We ran DFT (PBEsol) on WVZr in Imma, no. 74 and found that its D(E) averaged from about 0.2 eV below to about 0.2 eV above E<sub>F</sub> is 1.191 states/eV per atom.
When skutterudite rhodium triantimonide (+1.2% biaxial strain in the (001) plane) is calculated with DFT (LDA), the calculated density is 7.850 g/cc, the nearest-neighbor distance averaged over all atoms is 2.604 angstrom, the minimum distance from Sb to its nearest neighbors is 2.592 angstrom, the distance from antimony to the furthest atom in its first coordination sphere is 2.987 angstrom and the lattice strain Δd/d<sub>0</sub> of the (001) planes is -0.660 %. Experimentally, unstrained RhSb3 (Im-3) has a density of 7.96 g/cm³ (X-ray).
We ran DFT (r2SCAN) on Al<sub>2</sub>GaPAs<sub>2</sub> in P3m1, no. 156 (+0.75% uniaxial strain along [0001]) and found that its electron band mass is 0.34 m_0.
We ran DFT (PBEsol) on a sheet of NbWMoS6 (remark: doubtful: it includes the strain energy of another functional's geometry) and found that its formation energy from the elements is -0.99 eV/atom.
We ran PET-OMat-S (machine-learned potential) on rutile vanadium dioxide in P4<sub>2</sub>/mnm, no. 136 (remark: doubtful: it relaxed to a cell whose proportions differ from the given one's by over 8%) and found that its total-energy difference E − E_I4/m is -52.05 meV per atom.
We ran DFT (r2SCAN) on niobium(IV) carbide (NbC) in Fm-3m, no. 225 (on the lattice of ZrC) and found that its calculated energy gap is 0.00 eV. Experiment gives unstrained NbC (Fm-3m) a band gap of 0 eV (a metal, no gap).
We ran DFT (LDA) on SiSSe in P3m1 and found that its calculated energy gap is 0.48 eV.
When MoHfTi<sub>2</sub>Si<sub>4</sub> in Pmm2, no. 25 (at 6 GPa) is calculated with DFT (PBE), the distance from silicon to the furthest atom in its first coordination sphere is 2.962 angstrom and the volume change is -4.932 %.